First-principles data

Ag2ClBr in Amm2 by HSE06@PBE => calculated energy band gap 1.6 eV
high quartz (SiO₂) by RPBE => calculated energy band gap 6.9 eV [measured: SiO2 (phase not stated): band gap = 9.0 eV (indirect)]
NiAs-type CrSb, +3.6% biaxial strain parallel to (10-10), zero out-of-plane strain by SCAN => calculated energy band gap 0.0 eV [measured: unstrained CrSb (P63/mmc): band gap = 0 eV (a metal, no gap)]
TaRu in P4/mmm by DFT-r2SCAN => calculated energy band gap 0.0 eV
HfGe5N8 in I-4 by HSE06@PBE => calculated energy band gap 2.8 eV
BaTiO3 in Amm2, +0.5% biaxial strain in the (001) plane by DFT (LDA) => calculated energy band gap 2.3 eV [measured: BaTiO3 (P4mm): band gap = 3.3 eV (n-type)]
VO₂ in Pmc2₁ by DFT (LDA) (remark: not the ground state; doubtful: the cell's symmetry or starting geometry may have kept it from a lower structure) => calculated energy band gap 0.0 eV [measured: VO2 (monoclinic): band gap = 0.7 eV (semiconducting phase below 67 C)]
RbBr in Fm-3m, using the KBr cell parameters by DFT-r2SCAN => calculated energy band gap 5.3 eV [measured: unstrained RbBr (NaCl structure, Fm-3m): band gap = 7.2 eV]
SnGeSe₂ in Pmn2₁ by GW (G₀W₀@PBE) => calculated energy band gap 0.7 eV
Ga₂AlN₃ in P3m1, P3m1-ordered, unlike-pair fraction 17% by DFT-PBE => calculated energy band gap 2.4 eV [measured: Ga2AlN3 (alloy, P63mc): band gap = 4.09 eV (film, photoluminescence peak)]
layered hexagonal ScN by GW (G₀W₀@LDA) => calculated energy band gap 1.6 eV [measured: ScN (Fm-3m): band gap = 0.9 eV]
NaLuS₂ in R-3m, under +2.4% shear between [1-100] and [11-20] by HSE06@PBE => calculated energy band gap 3.3 eV
TiHf₃O₈ in Cmmm by DFT-PBE => calculated energy band gap 2.6 eV
Ag₂CdSnO₄ in P4mm by DFT-HSE06 => calculated energy band gap 0.0 eV
monoclinic InSe in C2/m by SCAN => calculated energy band gap 0.8 eV [measured: InSe (phase not stated): band gap = 1.27 eV (single crystal, n-type, long-wavelength photoresponse cut-off, photocurrent spectrum cut-off)]
NbTa5IrPt in Pmm2 by LAK => calculated energy band gap 0.0 eV